Simulation summary

| formula | symmetry | case | theory | result | experimental value |
|---|---|---|---|---|---|
| TiTaAl2 | Pmmm | - | GGA-PBEsol | D(E) averaged from about 0.2 eV below to about 0.2 eV above EF 0.632 states/eV per atom; mean Fermi speed 4.119 10⁵ m/s | - |
| KFeBiTaO6 | P4mm | - | LAK | D(E) averaged from about 0.2 eV below to about 0.2 eV above EF 0.275 states/eV per atom; spin polarization near the Fermi level -46.82 %; largest local magnetic moment (spin contribution) 3.797 μ_B | - |
| Hf2TiNbN4 | Pmmm | -2% biaxial strain in the (100) plane | PW91 | D(E) averaged from about 0.2 eV below to about 0.2 eV above EF 0.374 states/eV per atom | - |
| MoTaSTe3 | P3m1 | - | PBE+D3(BJ) | D(E) averaged from about 0.2 eV below to about 0.2 eV above EF 0.622 states/eV per atom | - |
| fcc Co | - | - | DFT-LDA | D(E) averaged from about 0.2 eV below to about 0.2 eV above EF 1.201 states/eV per atom; mean Fermi speed 3.594 10⁵ m/s; spin polarization near the Fermi level -59.50 %; Voigt–Reuss–Hill shear modulus 127.9 GPa; Hill Young's modulus EH 331.1 GPa; elastic constant C11 370.1 GPa | Young's modulus = 199.7 GPa (β (fcc), 298 K), C11 = 225 GPa (298 K); Co (P63/mmc): shear modulus = 77.5 GPa (0 K) |
| ordered Hf0.5Zr0.5NbSi2 | Pmmm | at 3 GPa | GGA-PBEsol | D(E) averaged from about 0.2 eV below to about 0.2 eV above EF 0.499 states/eV per atom | - |
| ReMoO6 | Pmm2 | -4.5% uniaxial strain along [010] | GGA-PBEsol | D(E) averaged from about 0.2 eV below to about 0.2 eV above EF 0.168 states/eV per atom; longitudinal stress in uniaxial tension (+) or compression (−) -18.64 GPa | - |
| Ag3Cu2NiSn2 | Amm2 | -0.75% biaxial strain in the (010) plane | DFT-LDA | D(E) averaged from about 0.2 eV below to about 0.2 eV above EF 0.408 states/eV per atom | - |
| ZrNb3Si4 | Pm | - | DFT-LDA | D(E) averaged from about 0.2 eV below to about 0.2 eV above EF 0.512 states/eV per atom | - |
| MgAgCu | Imma | - | DFT-LDA | D(E) averaged from about 0.2 eV below to about 0.2 eV above EF 0.391 states/eV per atom | - |
| MoAg | Cmmm | +3% uniaxial strain along [100], other dimensions held | revTPSS | D(E) averaged from about 0.2 eV below to about 0.2 eV above EF 0.717 states/eV per atom; mean Fermi speed 5.477 10⁵ m/s | - |
| ordered In0.5Al0.5Sb0.5As1.5 | Imm2 | on the lattice of InGaAlAs3 | GGA-PBE | D(E) averaged from about 0.2 eV below to about 0.2 eV above EF 0.343 states/eV per atom | - |